DFT results

TlBaBr3 (Pnma) | r²SCAN+rVV10 | magnetic moment 0.00 μB/atom
TiO$_2$ (Fd$\bar{3}$m), non-spin-polarized | r²SCAN+U | D$_{calc}$ 3.60 g/cm3; vs experiment: TiO2 (rutile, P42/mnm): density 4.23 g/cm³ (natural mineral)
YbNiC2 (Cc), no spin | r2SCAN | enthalpy of formation -0.35 eV atom⁻¹
Cs$_2$GaH$_3$ (Cmcm) | DD-r²SCANH with spin-orbit coupling | DD-r2SCANH minimum direct gap minus fundamental gap 0.00 eV
U$_2$CuGa$_3$ (Pmm2) | r2SCAN (remark: the crystal is unstable) | energy released on reaction with ice 4.40 eV per molecule
TaRhP (Pnma) | r2SCAN | mismatch between the occupied parts of the Rh d band and the copper d band 1.36 eV
CrO(OH) (Pmn2$_1$) | PBEsol | atomic volume 7.5 Å³ per atom; vs experiment: volume 7.82 Å³/atom (diffraction)
BaAg$_2$SnS$_4$ (I222) | HSE06 | theoretical direct band gap 1.94 eV
LiCuGaSe$_3$ (Cc) | r2SCAN | magnetic moment 0.00 μB/atom
Sr$_2$AgSi$_2$O$_7$ (P$\bar{4}$2$_1$m) | r2SCAN | atomic volume 14.9 Å³ per atom
Hg$_3$O$_2$Cl$_2$ (I2$_1$3) | HSE06+D3 | enthalpy of formation -0.42 eV atom⁻¹
CeNiP (P63/mmc) | r2SCAN | maximum local magnetic moment 0.82 μB | magnetization 0.21 T | magnitude of the spin polarization at the Fermi level 68 % | energy change from FM to the most stable non-FM ordering 22 meV per magnetic atom
WAgF₈ (No. 11) | r²SCAN+U | maximum local magnetic moment 0.47 μB | magnetization 0.00 T | energy change from FM to the most stable non-FM ordering -79.5 meV per magnetic atom
CuMnF$_4$ (P2/c) | r²SCAN+U | atomic volume 12.1 Å³ per atom
LiBPO$_4$F (P2$_1$), compare: mixture | LDA | DFT-LDA atomic volume 10.87 Å³ per atom | energy of formation ΔE$_f$ (DFT-LDA) -2.749 eV atom⁻¹
BaSb2O6 (P-31m) | r²SCAN+rVV10 | D$_{calc}$ 5.63 g/cm3 | atomization energy per atom 4.90 eV atom⁻¹
CNCl (Pmmn) | r²SCAN+D4 | atomic volume 19.8 Å³ per atom; vs experiment: volume 21.63 Å³/atom (diffraction)
Rb$_3$Pt$_2$Sc$_3$S$_{10}$ (C2/m) | r²SCAN+rVV10 | D$_{calc}$ 4.10 g/cm3 | signed distance to the hull of all other phases (positive above) 29 meV atom⁻¹ | atomization energy per atom 4.70 eV atom⁻¹
LiCo$_3$CrS$_5$ (R$\bar{3}$m) | r2SCAN | enthalpy of formation -0.78 eV atom⁻¹
Ba$_3$BiO$_3$Br$_3$ (Pnma) | HSE06 | theoretical bandgap energy 4.98 eV
Fr2CsBr5 (C2/m) | r²SCAN+rVV10 | magnetic moment 0.00 μB/atom
Re2O7 (P2/c) | a learned potential, which relaxed it where DFT didn't | volume of the structure optimised with an ML potential alone 15.26 Å³ per atom | formation energy (MLIP relaxation, no DFT) -1.459 eV atom⁻¹ | energy above hull (E$_{hull}$) from relaxation with only a machine learning interatomic potential 35 meV atom⁻¹
Fr₂IBr₅ (Fmmm) | r²SCAN+rVV10 | magnetic moment 0.00 μB/atom
MgScTi$_2$O$_6$ (R3) | r²SCAN+rVV10 | D$_{calc}$ 4.12 g/cm3 | atomization energy per atom 6.68 eV atom⁻¹ | DOS at the Fermi level 0.179 per eV per atom
KInSn (Pnma) | r2SCAN | enthalpy of formation -0.34 eV atom⁻¹
Ta$_9$C$_8$S$_2$ (R$\bar{3}$m) | r²SCAN+rVV10 | D$_{calc}$ 12.73 g/cm3 | DOS at the Fermi level 0.295 per eV per atom
NpCo2Al (Fm-3m) | r2SCAN | maximum local magnetic moment 3.24 μB | magnetization 0.27 T | magnitude of the spin polarization at the Fermi level 21 %
CsRh$_3$PbTe$_2$ (R$\bar{3}$m) | r2SCAN | magnetic moment 0.18 μB/atom
Cs$_2$Ge$_5$ (P6$_3$/mmc) | r2SCAN | atomic volume 38.7 Å³ per atom
NaLi$_2$AlF$_6$ (I4$_1$/acd) | PBE0 | theoretical bandgap energy 10.41 eV
pyrite PtP$_2$ | HSE06 | theoretical bandgap energy 1.69 eV
Sc4Ru7Si2As4 (I4/mmm) | r2SCAN | bulk modulus B$_0$ 185 GPa